Calculated properties

hybrid DFT (HSE06) gives a missing Ge atom adjacent to a F-on-O substitution in tetragonal germanium oxide (remark: F_O–v_Ge(+1) can rearrange into a lower defect; the host may rearrange around F_O–v_Ge(+1); the host may rearrange around F_O–v_Ge(0); F_O–v_Ge can rearrange into a lower defect) a (+/0) donor level above the valence band of 1.21 eV and a donor ionization energy (+/0) of 2.53 eV.
DFT (r2SCAN) gives FeNb4S8(10-11) surface [P6_3/mmc] (outermost layer a half-occupied layer of Fe, subsurface 2 S, 2 S and 4 Nb) a surface formation energy of 1.00 J m-2.
r²SCAN+rVV10 gives AgCuZnSnTe4(1 1 2) surface [I-4] (outermost layer Te, subsurface Te and 2 Te) a vacuum work function of 5.75 eV.
hybrid DFT (HSE06) gives AgCd2AlS4(1 1 0) surface [I-42m] (outermost layer S, subsurface 2 Cd, from the bulk band edges) an ionisation energy of 6.71 eV.
DFT (r2SCAN) predicts that Mg3Hf2ZrN6(1 0 -1) surface [C2/m] (outermost layer Mg3Hf2ZrN6, subsurface Mg3Hf2ZrN6, from the bulk band edges) has a CBM depth below vacuum of 2.80 eV.
r²SCAN+rVV10 gives ZrSe2S(0 0 1) surface [P2_1/m] (outermost layer 2 Se, subsurface Zr) a cleavage energy of 22.1 meV Å⁻² and a mean tensile surface stress (τ11 + τ22)/2 of 0.0 N/m.
DFT (r2SCAN) gives Y3Zr3CuTe2(11-20) surface [P-62m] (outermost layer Zr, subsurface 2 Y and, on the other side, outermost layer 2 Zr, subsurface CuTe2) a surface energy γ̄ (mean of top and bottom surfaces) of 1.05 J m-2 and a half the trace of the mean surface stress tensor (tensile positive) of 0.5 N/m.
r²SCAN with HSE06 band edges predicts that Br vacancy in Li6NBr3 [Ibca] (site 8d at 0.25 0.23 0, in the growth that favours it most) has an E_form (EF at midgap) of 0.12 eV.
In experiments on PdS2 (Pbca), the volume is 18.99 Å³/atom (diffraction). r²SCAN+rVV10 predicts that orthorhombic palladium disulfide has a cell volume per atom of 19.1 Å3/atom.
r²SCAN+rVV10 predicts that paired Hg-on-Mg and Mg-on-Hg antisites in MgHgSe2 [R3m] (charge: 0) has a formation energy of a close antisite pair of -0.01 eV.
r²SCAN with HSE06 band edges gives Li on Sr's site in Sr3P6O6N8 [P-3] (site 2d at 1/3 2/3 0.12) (remark: further charges may be stable) a N_unpaired (q = 0) of 1 and a N_unpaired (q = -1) of 0.00.
r²SCAN with HSE06 band edges gives a Ca-on-Ge antisite in CaGe2O5 [P-1] (Wyckoff position 1a (0, 0, 0)) a zero-phonon line for electron capture in charge state -1 of 2.50 eV, a Franck-Condon shift dFC for capture of an electron by a center of charge -1 of 1.31 eV, a mean phonon energy ħω for electron capture at q = -1 of 65 meV, a lower limit on the Huang–Rhys factor for electron capture by a center of charge -1 of 20.3, a classical activation energy for non-radiative electron capture by a centre of charge -1 of 0.27 eV and a PL band maximum ħω_max for radiative capture of a CBM electron in charge state -1 of 1.19 eV.